Crystal	Functional	Result	experiment
orthorhombic barium indate	PET-OMat-S (machine-learned potential)	volume per atom 17.7 Å³ per atom	volume 16.97 Å³/atom (diffraction)
wurtzite cadmium selenide	PBE	compression modulus 45 GPa	bulk modulus 53 GPa (wurtzite)